| compound | space group | system | theory | result | expt. |
|---|---|---|---|---|---|
| rhombohedral ordered SnSe₀.₅Te₀.₅ | R-3m | - | DFT (PBEsol) | crystal density 6.440 g/cm^3; mean NN distance 3.026 angstrom; unit cell dimension a 4.333 angstrom; unit-cell parameter c 21.13 angstrom; average of the 6 shortest interatomic distances from the Sn site 3.060 angstrom | - |
| 2H-germanium | - | - | DFT (PBE) | crystal density 5.057 g/cm^3; mean NN distance 2.489 angstrom; unit cell dimension a 4.057 angstrom; unit-cell parameter c 6.692 angstrom; average of the 4 shortest interatomic distances from the Ge site 2.493 angstrom | Ge (Fd-3m): density = 5.323 g/cm³ (at STP); Ge (P63/mmc): a = 3.986, c = 6.577 Å (nanostructure, synchrotron X-ray diffraction) |
| CuPtInPb | F-43m | - | DFT (PBEsol) | crystal density 12.92 g/cm^3; mean NN distance 2.894 angstrom; unit cell dimension a 6.683 angstrom; average of the 8 shortest interatomic distances from the Cu site 2.894 angstrom | - |
| AgCu2Br3 | I-4m2 | - | DFT (PBEsol) | crystal density 5.517 g/cm^3; mean NN distance 2.458 angstrom; unit cell dimension a 3.996 angstrom; unit-cell parameter c 17.90 angstrom; average of the 4 shortest interatomic distances from the Br site 2.497 angstrom | - |
| cubic EuBaHfTiO₆ | F-43m | biaxial ε_∥ = -2%, (001) plane | DFT (PBE) | crystal density 7.758 g/cm^3; mean NN distance 2.144 angstrom; shortest O nearest-neighbour distance 1.943 angstrom; longest O bond length in the first coordination shell 2.095 angstrom; out-of-plane strain normal to (001) 1.274 % | - |
| trigonal Cu₃IBr₂ | P-3m1 | - | DFT (PBE) | crystal density 6.264 g/cm^3; mean NN distance 2.751 angstrom; unit cell dimension a 3.926 angstrom; unit-cell parameter c 9.480 angstrom; average of the 6 shortest interatomic distances from the Cu site 2.763 angstrom | - |
| hexagonal CoBi | P6₃/mmc | - | r2SCAN meta-GGA | crystal density 12.05 g/cm^3; mean NN distance 2.659 angstrom; unit cell dimension a 4.010 angstrom; unit-cell parameter c 5.301 angstrom; average of the 6 shortest interatomic distances from the Bi site 2.668 angstrom | - |
| TaVN2 | P3m1 | - | DFT (PBE) | crystal density 9.027 g/cm^3; mean NN distance 1.910 angstrom; unit cell dimension a 3.094 angstrom; unit-cell parameter c 5.765 angstrom; average of the 4 shortest interatomic distances from the V site 1.917 angstrom | - |
| beta-germanium(II) telluride | - | - | r2SCAN meta-GGA | crystal density 6.241 g/cm^3; mean NN distance 2.987 angstrom; unit cell dimension a 5.973 angstrom; average of the 6 shortest interatomic distances from the Te site 2.987 angstrom | density = 6.19 g/cm³ (β, cubic), a = 6.01 Å (rocksalt) |
| tetragonal Pd₃Ag₂Cu₇ | P-4m2 | - | DFT (PBEsol) | crystal density 10.36 g/cm^3; mean NN distance 2.597 angstrom; unit cell dimension a 3.708 angstrom; unit-cell parameter c 11.42 angstrom; average of the 12 shortest interatomic distances from the Pd site 2.646 angstrom | - |
| NbN | Fm-3m | - | DFT (PBEsol) | crystal density 8.460 g/cm^3; mean NN distance 2.189 angstrom; unit cell dimension a 4.378 angstrom; minimum nearest-neighbour distance for Nb 2.189 angstrom | density = 8.4 g/cm³ (NaCl type), a = 4.388 Å (δ, NaCl type, N-deficient, NbN0.88-NbN0.98) |
| trigonal HfWVC₃ | P-3m1 | ordered P-3m1 structure with 0% unlike-atom pairs | DFT (PBE) | crystal density 11.71 g/cm^3; mean NN distance 2.176 angstrom; unit cell dimension a 3.108 angstrom; unit-cell parameter c 15.23 angstrom | - |
| orthorhombic Fe₂Co₃Pt₃ | Fmmm | - | DFT (PBEsol) | crystal density 14.38 g/cm^3; mean NN distance 2.603 angstrom; unit cell dimension a 7.291 angstrom; lattice parameter b 7.435 angstrom; unit-cell parameter c 7.448 angstrom; average of the 12 shortest interatomic distances from the Pt site 2.613 angstrom | - |
| rhombohedral ordered In₀.₅Ga₀.₅O | R3m | - | PBE+D3(BJ) | crystal density 5.757 g/cm^3; mean NN distance 1.986 angstrom; unit cell dimension a 3.222 angstrom; unit-cell parameter c 20.85 angstrom; average of the 3 shortest interatomic distances from the O site 2.050 angstrom | - |
| rhombohedral SnTe (stannous telluride) | R-3m | - | PBE+D3(BJ) | crystal density 6.350 g/cm^3; mean NN distance 2.951 angstrom; unit cell dimension a 4.319 angstrom; unit-cell parameter c 23.92 angstrom; average of the 6 shortest interatomic distances from the Sn site 3.104 angstrom | SnTe (Fm-3m): density = 6.5 g/cm³ |